First-principles data

When SrFe2S4 (I4/m) is calculated with HSE, the density ρ is 3.264 g cm⁻³, the average distance from each atom to its closest neighbor is 2.369 Å, the unit-cell parameter a is 7.660 Å, the c-axis length is 5.679 Å and the ⟨dNN⟩ (Sr site, 12-fold coordination) is 3.630 Å.

We ran r²SCAN on Hf3NbCN3 (P3m1) and found that its density ρ is 12.24 g cm⁻³, its average distance from each atom to its closest neighbor is 2.231 Å, its unit-cell parameter a is 3.127 Å, its c-axis length is 10.94 Å and its ⟨dNN⟩ (Nb site, 6-fold coordination) is 2.233 Å.

We ran HSE on rhombohedral TlBiSTe (R3m, rhombohedral) and found that its density ρ is 7.562 g cm⁻³, its average distance from each atom to its closest neighbor is 3.006 Å, its unit-cell parameter a is 4.310 Å, its c-axis length is 23.46 Å and its ⟨dNN⟩ (Tl site, 6-fold coordination) is 3.362 Å.

We ran r²SCAN on tetragonal Na2HgTe2 (I4/mmm, tetragonal) and found that its density ρ is 4.529 g cm⁻³, its average distance from each atom to its closest neighbor is 2.868 Å, its unit-cell parameter a is 4.577 Å, its c-axis length is 17.57 Å and its average first-shell bond length around the Te site is 2.617 Å.

When RbVCl3 (P63/mmc) is measured, a = 7.051, c = 5.985 Å (diffraction). We ran r²SCAN on RbVCl3 (P63/mmc) (remark: not the ground state; doubtful: the run may have ended in a false, metastable or unconverged electronic or spin state) and found that its density ρ is 3.210 g cm⁻³, its average distance from each atom to its closest neighbor is 2.675 Å, its unit-cell parameter a is 7.123 Å, its c-axis length is 5.716 Å and its mean bond length at the Cl site for 2-fold coordination is 2.454 Å.

When tetragonal HfAgCu (P4/nmm, tetragonal) is calculated with r²SCAN, the density ρ is 11.62 g cm⁻³, the average distance from each atom to its closest neighbor is 2.696 Å, the unit-cell parameter a is 3.389 Å, the c-axis length is 8.705 Å and the ⟨dNN⟩ (Ag site, 10-fold coordination) is 2.880 Å.

When tetragonal Ba2Li (I4/mcm, tetragonal) is calculated with GGA-PBEsol, the density ρ is 3.305 g cm⁻³, the average distance from each atom to its closest neighbor is 3.710 Å, the unit-cell parameter a is 8.882 Å, the c-axis length is 7.174 Å and the ⟨dNN⟩ (Li site, 10-fold coordination) is 3.735 Å.

When rhombohedral CsAcTeSe (R3m, rhombohedral) is calculated with r²SCAN, the density ρ is 5.495 g cm⁻³, the average distance from each atom to its closest neighbor is 3.352 Å, the unit-cell parameter a is 4.737 Å, the c-axis length is 26.43 Å and the ⟨dNN⟩ (Te site, 3-fold coordination) is 3.347 Å.

When hexagonal Ti4RuAlC2 (P-6m2, hexagonal) is calculated with r²SCAN, the density ρ is 5.408 g cm⁻³, the average distance from each atom to its closest neighbor is 2.270 Å, the unit-cell parameter a is 3.018 Å, the c-axis length is 13.38 Å and the ⟨dNN⟩ (Ti site, 3-fold coordination) is 2.113 Å.

We ran r2SCAN+rVV10 on tetragonal Ni5PTe2 (I4/mmm, tetragonal) and found that its density ρ is 7.500 g cm⁻³, its average distance from each atom to its closest neighbor is 2.390 Å, its unit-cell parameter a is 3.802 Å, its c-axis length is 17.75 Å and its ⟨dNN⟩ (P site, 12-fold coordination) is 2.463 Å.

In the lab, Tl2HgSiSe4 (I-42m) shows a density of 7.39 g/cm³ (tetragonal, X-ray density) and a = 8.003, c = 6.688 Å. We ran r²SCAN on tetragonal Tl2HgSiSe4 (I-42m, tetragonal) and found that its density ρ is 6.165 g cm⁻³, its average distance from each atom to its closest neighbor is 2.558 Å, its unit-cell parameter a is 5.786 Å, its c-axis length is 15.34 Å and its ⟨dNN⟩ (Tl site, 4-fold coordination) is 3.175 Å.

When triclinic ordered SrSe1.5S1.5 (P1, triclinic) is calculated with r²SCAN, the density ρ is 3.920 g cm⁻³, the average distance from each atom to its closest neighbor is 2.453 Å, the unit-cell parameter a is 5.269 Å, the b-axis lattice constant is 5.663 Å, the c-axis length is 7.239 Å and the average distance between each Se atom and its closest neighbour is 2.274 Å.

Experimentally, Lu6WO12 (R-3) has a = 9.618, c = 9.145 Å (powder). When rhombohedral Lu6WO12 (R-3, rhombohedral) is calculated with r²SCAN, the density ρ is 9.758 g cm⁻³, the average distance from each atom to its closest neighbor is 2.064 Å, the unit-cell parameter a is 9.600 Å, the c-axis length is 9.119 Å and the mean bond length at the Lu site for 7-fold coordination is 2.303 Å.

We ran HSE on monoclinic SrCaSc2P2O2 (Pm, monoclinic) and found that its density ρ is 2.852 g cm⁻³, its average distance from each atom to its closest neighbor is 2.251 Å, its unit-cell parameter a is 6.020 Å, its b-axis lattice constant is 4.407 Å, its c-axis length is 6.838 Å and its β angle of the conventional unit cell is 90.83 deg.

When rhombohedral Ca2PtAu3 (R-3m, rhombohedral) is calculated with r²SCAN, the density ρ is 11.76 g cm⁻³, the average distance from each atom to its closest neighbor is 2.939 Å, the unit-cell parameter a is 5.558 Å, the c-axis length is 13.72 Å and the ⟨dNN⟩ (Au site, 6-fold coordination) is 2.784 Å.

When orthorhombic Al4N2PAs (Pmm2, orthorhombic) is calculated with r²SCAN, the density ρ is 3.303 g cm⁻³, the average distance from each atom to its closest neighbor is 2.074 Å, the unit-cell parameter a is 3.494 Å, the b-axis lattice constant is 7.038 Å, the c-axis length is 4.944 Å and the average first-shell bond length around the Al site is 2.129 Å.

When Na2PbGeCl6 (R3) is calculated with HSE, the density ρ is 2.977 g cm⁻³, the average distance from each atom to its closest neighbor is 2.600 Å, the unit-cell parameter a is 7.300 Å, the c-axis length is 19.53 Å and the ⟨dNN⟩ (Na site, 6-fold coordination) is 2.847 Å.

When rhombohedral KLi3AgNBr2 (R3m, rhombohedral) is calculated with r²SCAN, the density ρ is 3.531 g cm⁻³, the average distance from each atom to its closest neighbor is 2.400 Å, the unit-cell parameter a is 4.107 Å, the c-axis length is 32.98 Å, the average distance between each Li atom and its closest neighbour is 2.067 Å and the average distance between each Ag atom and its closest neighbour is 2.375 Å.

In the lab, AuCu (tetra-auricupride, P4/mmm) shows a density of 15.03 g/cm³. When AuCu (R-3m) is calculated with r²SCAN, the density ρ is 14.53 g cm⁻³, the average distance from each atom to its closest neighbor is 2.675 Å, the unit-cell parameter a is 2.856 Å, the c-axis length is 12.64 Å and the ⟨dNN⟩ (Cu site, 12-fold coordination) is 2.766 Å.

We ran r²SCAN on SiGe2S6 (Fdd2) and found that its density ρ is 2.458 g cm⁻³, its average distance from each atom to its closest neighbor is 2.176 Å, its b-axis lattice constant is 22.26 Å, its mean bond length at the Ge site for 4-fold coordination is 2.228 Å and its mean bond length at the Si site for 4-fold coordination is 2.138 Å.

Experiment gives GeS (amorphous) a density of 3.31 g/cm³ (freshly precipitated powder). When rock salt GeS (Fm-3m, cubic) is calculated with r²SCAN, the density ρ is 4.429 g cm⁻³, the average distance from each atom to its closest neighbor is 2.697 Å, the unit-cell parameter a is 5.395 Å and the ⟨dNN⟩ (S site, 6-fold coordination) is 2.697 Å.

When AlRhF6 (R-3) is calculated with r²SCAN, the density ρ is 4.555 g cm⁻³, the average distance from each atom to its closest neighbor is 1.829 Å, the unit-cell parameter a is 4.851 Å, the c-axis length is 13.09 Å, the mean bond length at the Rh site for 6-fold coordination is 1.981 Å and the mean bond length at the Al site for 6-fold coordination is 1.807 Å.

When triclinic Hg2SiSe3S (P1, triclinic) is calculated with r²SCAN, the density ρ is 6.419 g cm⁻³, the average distance from each atom to its closest neighbor is 2.343 Å, the unit-cell parameter a is 5.650 Å, the b-axis lattice constant is 5.666 Å, the c-axis length is 6.884 Å and the average distance between each S atom and its closest neighbour is 2.128 Å.

When NbRhSn (F-43m) is measured, the density is 9.06 g/cm³ (AgAsMg type, powder, X-ray density) and a = 6.132 Å (MgAgAs type). We ran r²SCAN on half-Heusler NbRhSn and found that its density ρ is 8.914 g cm⁻³, its average distance from each atom to its closest neighbor is 2.670 Å, its unit-cell parameter a is 6.165 Å and its ⟨dNN⟩ (Nb site, 4-fold coordination) is 2.670 Å.

When monoclinic Hg2Cd2Se3Te (Pm, monoclinic) is calculated with GGA-PBEsol, the density ρ is 6.872 g cm⁻³, the average distance from each atom to its closest neighbor is 2.659 Å, the unit-cell parameter a is 7.168 Å, the b-axis lattice constant is 4.390 Å, the c-axis length is 7.607 Å and the β angle of the conventional unit cell is 90.04 deg.

When tetragonal Ag2CdGeTe4 (I-42m, tetragonal) is calculated with r²SCAN, the density ρ is 5.863 g cm⁻³, the average distance from each atom to its closest neighbor is 2.693 Å, the unit-cell parameter a is 6.361 Å, the c-axis length is 12.76 Å and the ⟨dNN⟩ (Ge site, 4-fold coordination) is 2.626 Å.

Measurements on SiSe2 (Ibam) find a density of 3.65 g/cm³. We ran r²SCAN on tetragonal SiSe2 (I-42d, tetragonal) and found that its density ρ is 3.897 g cm⁻³, its average distance from each atom to its closest neighbor is 2.289 Å, its unit-cell parameter a is 5.886 Å, its c-axis length is 9.152 Å and its ⟨dNN⟩ (Se site, 2-fold coordination) is 2.289 Å.

Measurements on SiO2 (amorphous, fused quartz glass) find a density of 2.2 g/cm³ (293 K). We ran r²SCAN on pyrite-type SiO2 and found that its density ρ is 4.550 g cm⁻³, its average distance from each atom to its closest neighbor is 1.816 Å, its unit-cell parameter a is 4.443 Å and its ⟨dNN⟩ (Si site, 6-fold coordination) is 1.816 Å.

When RbAu (CsCl type, Pm-3m) is measured, the density is 6.78 g/cm³. We ran HSE on cubic RbAu (Fm-3m, cubic) and found that its density ρ is 5.149 g cm⁻³, its average distance from each atom to its closest neighbor is 3.571 Å, its unit-cell parameter a is 7.142 Å and its ⟨dNN⟩ (Rb site, 6-fold coordination) is 3.571 Å.

Measurements on ZnO (Fm-3m) find a density of 6.91 g/cm³ (rock salt) and a = 4.28 Å (rock-salt (NaCl), metastable, retained after pressure release, energy-dispersive X-ray diffraction). When rock-salt ZnO (Fm-3m) is calculated with r²SCAN, the density ρ is 6.902 g cm⁻³, the average distance from each atom to its closest neighbor is 2.139 Å, the unit-cell parameter a is 4.278 Å and the mean bond length at the Zn site for 6-fold coordination is 2.139 Å.

When orthorhombic Ta3As5 (Cmcm, orthorhombic) is calculated with GGA-PBEsol, the density ρ is 10.30 g cm⁻³, the average distance from each atom to its closest neighbor is 2.549 Å, the unit-cell parameter a is 5.059 Å, the b-axis lattice constant is 11.06 Å, the c-axis length is 10.57 Å and the average first-shell bond length around the As site is 2.604 Å.

When orthorhombic ZrTiPdPtSi2 (I212121, orthorhombic) is calculated with HSE, the density ρ is 7.801 g cm⁻³, the average distance from each atom to its closest neighbor is 2.557 Å, the unit-cell parameter a is 5.956 Å, the b-axis lattice constant is 5.957 Å, the c-axis length is 11.92 Å and the mean bond length at the Pt site for 8-fold coordination is 2.583 Å.